Computed values

Calculations on ordered Sn₀.₃Ge₀.₄Si₀.₃ (Cm) (under biaxial strain of -3% in the (001) plane) with DFT-r2SCAN yield a lattice constant a of 13.34 Å, a lattice constant b of 4.005 Å, a lattice constant c of 10.17 Å, a density of 5.037 g/cm³, a mean distance to the nearest neighbour of 2.447 Å and a shortest distance from Sn to its first shell of neighbours of 2.534 Å.
Calculations on PtTl₂ (I4/mcm) with DFT-PBE yield a lattice constant a of 7.043 Å, a lattice constant c of 5.658 Å, a density of 14.29 g/cm³ and a mean distance to the nearest neighbour of 2.942 Å. When it is measured, a = 6.822, c = 5.563 Å (CuAl2 type).
Calculations on Sr₂ZrSnS₆ (P3̄m1) (pressurized to 4.5 GPa) with DFT-PBEsol yield a lattice constant a of 6.546 Å, a lattice constant c of 5.867 Å, a density of 4.405 g/cm³ and a mean distance to the nearest neighbour of 2.636 Å.
Calculations on LiCa2InO4 (P4/mmm) with DFT-PBE yield a lattice constant a of 4.086 Å, a lattice constant c of 6.469 Å, a density of 4.088 g/cm³ and a mean distance to the nearest neighbour of 2.149 Å.
Calculations on NiPt3Si4 (Pm) (+1.2% biaxial strain in the (001) plane) with DFT-PBE yield a lattice constant a of 5.569 Å, a lattice constant b of 3.614 Å, a lattice constant c of 5.873 Å, a density of 10.63 g/cm³, a mean distance to the nearest neighbour of 2.393 Å and a shortest distance from Ni to its first shell of neighbours of 2.368 Å.
Calculations on WSSe (P-3m1) (+3% biaxial strain in the (0001) plane) with PBE+D3(BJ) yield a lattice constant a of 3.312 Å, a lattice constant c of 12.34 Å, a density of 8.350 g/cm³, a mean distance to the nearest neighbour of 2.473 Å, a shortest distance from W to its first shell of neighbours of 2.435 Å and a longest distance from W to its first shell of neighbours of 2.549 Å.
Calculations on KFe₂As₂ (I4/mmm) with DFT-PBEsol yield a lattice constant a of 3.688 Å, a lattice constant c of 13.86 Å, a density of 5.296 g/cm³ and a mean distance to the nearest neighbour of 2.513 Å. In experiments on it, a = 3.842, c = 13.861 Å (ThCr2Si2 type, X-ray diffraction).
With PBE+U, we obtain for GdAl3B4O12 (R32) a lattice constant a of 9.385 Å and a lattice constant c of 7.342 Å. Experimentally, it has a = 9.301, c = 7.257 Å (diffraction).
Calculations on ScTaO₄ (P2₁/c) (under biaxial strain of -1.2% in the (001) plane) with DFT-PBE yield a lattice constant a of 7.362 Å, a lattice constant b of 5.131 Å, a lattice constant c of 7.641 Å, a density of 6.769 g/cm³, a mean distance to the nearest neighbour of 1.957 Å and a shortest distance from Sc to its first shell of neighbours of 2.046 Å.
With DFT-PBEsol, we obtain for ordered Sn₁.₅Ge₀.₅C (P3m1) (pressurized to 6 GPa) a lattice constant a of 3.462 Å, a lattice constant c of 21.03 Å, a density of 6.887 g/cm³, a mean distance to the nearest neighbour of 2.291 Å and a mean distance from the Sn site to its first shell of neighbours of 2.278 Å.
Calculations on ε-FeSi-type NiSi with DFT-PBE yield a lattice constant a of 4.518 Å, a density of 6.249 g/cm³, a mean distance to the nearest neighbour of 2.365 Å, a shortest distance from Ni to its first shell of neighbours of 2.365 Å and a longest distance from Ni to its first shell of neighbours of 2.450 Å. Measurements on NiSi (orthorhombic, Pnma) find a density of 5.92 g/cm³ (theoretical density).
Calculations on Ta₂O₅ (C2/m) with DFT (LDA) yield a lattice constant a of 7.074 Å, a lattice constant b of 7.545 Å, a lattice constant c of 3.778 Å, a density of 7.988 g/cm³, a mean distance to the nearest neighbour of 1.911 Å and a β of the conventional cell of 114.3 °. In experiments on Ta2O5 (rhombic), the density is 8.2 g/cm³.